Calculated properties

Calculations on indium monofluoride [P4/nmm] with r2SCAN+U yield a cell volume per atom of 19.9 Å^3/atom. With r2SCAN+U, we obtain for nickel orthotellurate [P3̄1c] (remark: the magnetic order is undecided) a highest magnetic moment on any atom of 1.72 μB, a μ_0M_s of 0.00 T and an energy of the lowest non-ferromagnetic order relative to the ferromagnetic state of -4.6 meV per magnetic atom. In the lab, Ni3TeO6 (R3) shows an ordered moment of 1.93 μB (for Ni, 1.5 K, neutron powder diffraction). With DD-r2SCANH with spin-orbit coupling, we obtain for rubidium metaphosphate [Cc] a DD-r2SCANH minimum direct gap minus fundamental gap of 0.02 eV. Calculations on AlEu₂O₆Ta [Fm3̄m] with PBE yield a highest magnetic moment on any atom of 6.74 μB, a μ_0M_s of 1.36 T and an energy of the lowest non-ferromagnetic order relative to the ferromagnetic state of 3 meV per magnetic atom. Calculations on Al₅CoOs₃ [Cmcm] with r²SCAN yield a formation energy of -0.50 eV per atom. Calculations on Ni₃Pd₂Sb₃Sr [Cmcm] with r²SCAN yield a density ρ of 8.14 g/cm^3, an energy of cohesion of 3.98 eV per atom and a D(EF) of 0.53 per eV per atom. Calculations on Sb₂SiZr₆ [P6̄2m] with PBE yield a formation energy of -0.73 eV per atom. Calculations on B₂LaRe₂ [I4/mmm] with r²SCAN yield a density ρ of 10.31 g/cm^3, an E_compound − E_competing phases of 100 meV per atom, an energy of cohesion of 6.54 eV per atom and a D(EF) of 0.41 per eV per atom. Calculations on Cl₂Mn₃ [P3̄m1] with r²SCAN (remark: the magnetic order is undecided) yield a net magnetization of 0.00 μ_B/atom. With r2SCAN+rVV10, we obtain for ordered Ba₀.₅Sr₀.₅I₂ [P6̄] a net magnetization of 0.00 μ_B/atom. With r²SCAN, we obtain for Ca₂Hf₃O₁₃Ta₂ [P1] a formation energy of -3.45 eV per atom. With r2SCAN+U+rVV10, we obtain for Cl₃InNi [P4/mbm] a net magnetization of 0.00 μ_B/atom. With r²SCAN, we obtain for Cs2NiGeBr6 [P-6m2] a calculated band-gap energy of 1.44 eV. With r²SCAN, we obtain for InLuPt₂Sc [Imm2] a formation energy of -1.08 eV per atom. With r²SCAN, we obtain for CdO₆Pb₂W [R3] a cell volume per atom of 14.2 Å^3/atom. With PBE, we obtain for AlB₂LuO₆ [R3̄] a calculated direct band gap of 5.83 eV. Calculations on half-Heusler AsIrTi [F4̄3m] with HSE06 yield a calculated band-gap energy of 1.55 eV. Calculations on hexagonal barium iodide with PBE yield a density ρ of 5.03 g/cm^3, an E_compound − E_competing phases of 15 meV per atom and an energy of cohesion of 3.32 eV per atom. Experimentally, BaI2 (Pnma) has a cohesive energy of 3.55 eV per atom (heats of formation). Experimentally, BaI2 (orthorhombic, Pnma) has a density of 5.15 g/cm³ (298 K). Calculations on Cl₆KrTaTl [F4̄3m] with an optimally tuned hybrid (PBE-based) yield a SR exact-exchange weight from optimal tuning of 38.3 % and a position variance ⟨r²⟩ − ⟨r⟩² of the tuning Wannier function of 1.47 Å². Calculations on BeSb2 [C2221] with r²SCAN yield a cell volume per atom of 28.4 Å^3/atom. Calculations on zirconium dioxide [P2₁/m] with PBE yield a calculated direct band gap of 4.21 eV. In the lab, ZrO2 (monoclinic, P21/c) shows a smallest direct gap of 5.3 eV (electron energy loss spectroscopy). Calculations on Ba4NI4Br [I222] with r2SCAN+rVV10 yield a net magnetization of 0.00 μ_B/atom. Calculations on U2IrGe2 [C2/m] with r²SCAN (remark: the magnetic order is undecided) yield a net magnetization of 1.03 μ_B/atom. With r²SCAN, we obtain for Fe₂S₄Sr [I4/m] a density ρ of 3.48 g/cm^3 and an energy of cohesion of 4.35 eV per atom.